Simulation summary

dicalcium stannide (I4/mmm, no. 139) by r²SCAN → calculated band gap 0.00 eV [experiment: Ca2Sn (Pnma): band gap = 0.9 eV (298 K)]
carbonyl sulfide (R3m, no. 160) by HSE06+D3 → calculated band gap 6.06 eV
Ge$_2$O$_3$Se (C2, no. 5) by HSE06 → calculated band gap 3.63 eV
germanium nitride (R$\bar{3}$m, no. 166) by HSE06+D3 → calculated band gap 3.84 eV
cesium perrhenate (Pnma, no. 62) by HSE06 → calculated band gap 6.02 eV
Cu2B2Se3S (C2) by DD-r2SCANH with spin-orbit coupling → calculated band gap 2.36 eV
lithium metavanadate (R3c, no. 161) by HSE06 → calculated band gap 3.78 eV [experiment: LiVO3 (C2/c): band gap = 3.1 eV (powder, 295 K, diffuse reflectance)]
Sr3CaY2MgSn5O18 (P21/m) by HSE06 → calculated band gap 4.15 eV
Ni2Be2Ga (I4/mmm) by r²SCAN → calculated band gap 0.00 eV
La$_2$CuThO$_6$ (P4/mmm, no. 123) by r²SCAN → calculated band gap 0.22 eV
cubic indium phosphide (F$\bar{4}$3m, no. 216) by HSE06+D3 → calculated band gap 1.59 eV [experiment: band gap = 1.35 eV (300 K)]
Co3Be4B2 (P-62m) by r²SCAN → calculated band gap 0.00 eV
aluminum monosulfide (C2/m, no. 12) by HSE06 → calculated band gap 2.25 eV
LaHfTaO$_6$ (Pna2$_1$, no. 33) by HSE06 → calculated band gap 5.73 eV
YGaAl (P-6m2) by r²SCAN → calculated band gap 0.00 eV
Mg$_2$CdV$_2$O$_8$ (P2$_1$/c, no. 14) by r2SCANh → calculated band gap 4.07 eV